How well do first-principles methods describe KPd2O3 (R-3m)?

Volume: calculated: r2SCAN meta-GGA 16.6 Å³/atom; MACE-MPA-0 (machine-learned potential) 17.45 Å³/atom; HSE06 hybrid DFT 16.53 Å³/atom; DFT (PBE) 17.32 Å³/atom; DFT (PBEsol) 16.4 Å³/atom; r2SCAN+rVV10 16.34 Å³/atom; PET-OMat-S (machine-learned potential) 17.33 Å³/atom; HSE06+D3 15.93 Å³/atom | experiment: 16.66 Å³/atom (293 K, diffraction)
Lattice constant a: calculated: DFT (PBEsol) 6.116 Å; r2SCAN meta-GGA 6.127 Å; DFT (PBE) 6.228 Å | experiment: 6.073 Å (293 K, diffraction)
Lattice constant c: calculated: r2SCAN meta-GGA 18.38 Å; DFT (PBEsol) 18.19 Å; DFT (PBE) 18.56 Å | experiment: 18.777 Å (293 K, diffraction)